Computed values

r2SCAN predicts that ordered BaSrTiSe2.5S1.5 in P1 (remark: doubtful) has a harmonic mean of the directional hole effective masses of 1.326 m_e. PBEsol gives CoPd5 in P-62m a stiffness matrix element C13 of 147.0 GPa, a stiffness matrix element C33 of 321.1 GPa, a stiffness matrix element C44 of 40.81 GPa, a maximum spin magnetic moment on a single atom of 2.218 μB, a ν (Hill average) of 0.368 and a vL (polycrystal) of 4.938 km/s. LDA gives GeSn2S6 in R-3 (remark: doubtful: it includes the strain energy of another functional's geometry) a heat of formation of -0.46 eV atom⁻¹. HSE06 gives Be2Hg2ZnS5 in I-4m2 (-3.6% [110] uniaxial strain, lateral dimensions fixed) a calculated Eg of 2.08 eV. HSE06 gives SrGaTlS4 in P4/nbm a stiffness matrix element C13 of 13.62 GPa, a stiffness matrix element C33 of 110.2 GPa, a stiffness matrix element C44 of 13.65 GPa, a ν (Hill average) of 0.267, a vL (polycrystal) of 3.499 km/s and a polycrystalline transverse sound velocity of 1.973 km/s. PET-OMat-S (machine-learned potential) predicts that BeCd3HgTe5 in P1 has a Hill-averaged shear modulus GH of 16.55 GPa, a modulus of elasticity (Hill average) of 43.33 GPa, a highest zone-center phonon frequency of the computed cell of 401.1 cm-1, an energy relative to the composition-weighted average of BeCd4Te5 and BeHg4Te5 in their I-4 forms of 1.528 meV/atom, a ν (Hill average) of 0.309 and a vL (polycrystal) of 3.178 km/s. PBEsol+DMFT predicts that ZrTi2S3Se3 in P3m1 (same cell size and shape as ZrSn2S3Se3) has a largest lasting magnetic moment of any d shell in the paramagnetic regime of 0.035 μB and a max. d-shell μ_inst of 1.433 μB. PET-OMAD-S (machine-learned potential) gives La2PbSnO6 in R-3 a minimum optical phonon frequency ω_min at the Γ point (imaginary modes negative) of 55.32 cm-1. PBEsol gives 2H-SiC in P63mc ((11-20) biaxial strain, ε = +0.75%) (remark: without LO-TO splitting) an ω_max(Γ) of 811 cm-1. Experiment gives unstrained SiC (3-layer polytype, F-43m) a highest zone-centre phonon of 795 cm⁻¹ (Raman). HSE06 predicts that CoP2O6 in P-31m (remark: not the ground state) has a volume of 8.6 Å³/atom. When CoP2O6 (C2/c) is measured, the volume is 11.84 Å³/atom (diffraction). WC gives cubic Laves phase LuIr2 a heat of formation of -0.78 eV atom⁻¹. HSE12s gives delta-WN a DOS within ~0.4 eV of EF of 0.451 states/eV per atom. r2SCAN+SOC gives ScSbSe in P4/nmm (+3% uniaxial strain along [001]) a volume of 24.9 Å³/atom. r2SCAN predicts that Ta2TiCo9 in P-3m1 (remark: without LO-TO splitting) has an ω_max(Γ) of 302 cm-1. HSE03 predicts that Mn2CoSn in F-43m (ε_[111] = +2.4%, uniaxial) has a magnetization M of 2.31 Bohr magnetons per atom. When unstrained Mn2CoSn (F-43m) is measured, the saturation moment per atom is 0.745 μB (polycrystal, 5 K, SQUID). PBEsol predicts that HgCN2 in R-3m has an electron effective mass m* of 0.51 m_e. PBEsol predicts that PbH4O2BrCl in Cm has a heat of formation of -1.07 eV atom⁻¹. revTPSS predicts that Pb4SnS5 in I4/mmm (remark: doubtful: it includes the strain energy of another functional's geometry) has a heat of formation of -0.54 eV atom⁻¹. PBEsol gives BaPtInSn2 in Imm2 a DOS within ~0.2 eV of EF of 0.400 states/eV per atom, a Hill-averaged shear modulus GH of 26.69 GPa, a modulus of elasticity (Hill average) of 70.66 GPa, a free-carrier plasma energy averaged over all directions of 4.001 eV, a direction-averaged ρλ of 20.61 10⁻¹⁶ Ω m² and a ν (Hill average) of 0.324. PBEsol predicts that SrCu2SiS3Se in P1 ((001) biaxial strain, ε = -0.8%) (remark: without LO-TO splitting) has an ω_max(Γ) of 497 cm-1. PBEsol predicts that Ba2MgIn3 in Cm (+1.5% biaxial strain in (001), no Poisson relaxation) has a minimum optical phonon frequency ω_min at the Γ point (imaginary modes negative) of 56.36 cm-1. r2SCAN-L gives Na2InScS4 in P-3m1 a harmonic mean of the directional hole effective masses of 0.674 m_e. EAM (force field) predicts that Ta3Co2Cu in P-3m1 has a Hill-averaged shear modulus GH of 56.98 GPa, a modulus of elasticity (Hill average) of 155.4 GPa, a stiffness matrix element C11 of 273.9 GPa, a stiffness matrix element C12 of 162.3 GPa, a stiffness matrix element C13 of 108.5 GPa and a stiffness matrix element C33 of 414.3 GPa. r2SCAN gives CaCdCu4O6 in Pmm2 a θD from elastic constants of 334.4 K.